First-principles data

SrBaOSe (P4/mmm, no. 123) by SevenNet-l3i5 (machine-learned potential) -> atomic volume 27.7 A^3/atom
Cu7InO4 (P2/m, no. 10), -1.5% biaxial strain in the (100) plane by MACE-MPA-0 (machine-learned potential) -> atomic volume 14.1 A^3/atom
Bi2Sb2P3Br3 (Cm, no. 8) by PET-OMAD-S (machine-learned potential) -> atomic volume 28.9 A^3/atom
SnGe2SiO8 (Cmm2, no. 35) by r²SCAN -> atomic volume 9.6 A^3/atom
In2BAl2N5 (R3m) by GGA-PBE -> atomic volume 11.8 A^3/atom
WNb3S8 (P-6m2), -1% biaxial strain in the (0001) plane by PBE+D3(BJ) -> atomic volume 18.0 A^3/atom
SnGeSi2O8 (Pm, no. 6), +0.8% uniaxial strain along [001] by GGA-PBEsol -> atomic volume 9.3 A^3/atom
TiO2 (P3_121, no. 152), -1.5% uniaxial strain along [0001] by MACE-MPA-0 (machine-learned potential) -> atomic volume 19.6 A^3/atom; vs measured: unstrained TiO2 (P42/mnm): volume = 10.39 Å³/atom (diffraction)
FeBi2InO6 (R3, no. 146) by GGA-PBEsol -> atomic volume 13.4 A^3/atom
CoV2S2Se2 (Cm), +0.5% biaxial strain in the (001) plane by LDA -> atomic volume 14.6 A^3/atom
In3PAsSb (P3m1, no. 156) by GGA-PBEsol -> atomic volume 29.3 A^3/atom
NiSi2 (Fm-3m, no. 225) by MACE-MPA-0 (machine-learned potential) -> atomic volume 13.5 A^3/atom; vs measured: volume = 13.17 Å³/atom (diffraction)
Al3P2As (P3m1), -2.4% biaxial strain in the (0001) plane by GFN1-xTB (tight binding) -> atomic volume 20.7 A^3/atom
Pb2Se2VO8Cl (P2_1, no. 4), at 2 GPa by LDA -> atomic volume 14.3 A^3/atom; vs measured: Pb2Se2VO8Cl (P21) at ambient pressure: volume = 15.75 Å³/atom (293 K, diffraction)
Pd6ZnBBi (P-6, no. 174) by SevenNet-l3i5 (machine-learned potential) -> atomic volume 15.3 A^3/atom
Mn2BaAs2O8 (R-3, no. 148) by PBE+U -> atomic volume 14.3 A^3/atom
NbTaCN (R3m, no. 160) by LDA -> atomic volume 10.7 A^3/atom
Hg2SeTe (P-4m2) by GGA-PBEsol (remark: doubtful) -> atomic volume 31.7 A^3/atom
NiCo2Fe3 (P4/mmm, no. 123) by EAM (force field) -> atomic volume 11.4 A^3/atom
high quartz (SiO2) by GGA-PBE -> atomic volume 14.0 A^3/atom; vs measured: volume = 13.23 Å³/atom (diffraction)
ScYO3 (P63/mmc) by GGA-PBE -> atomic volume 14.3 A^3/atom
Zn2Co6CSe (P4/mmm, no. 123) by GGA-PBEsol -> atomic volume 12.6 A^3/atom
chalcopyrite LiInSe2 (I-42d) by MACE-MPA-0 (machine-learned potential) -> atomic volume 26.9 A^3/atom
GaInCu2S4 (I-4, no. 82) by r²SCAN -> atomic volume 19.9 A^3/atom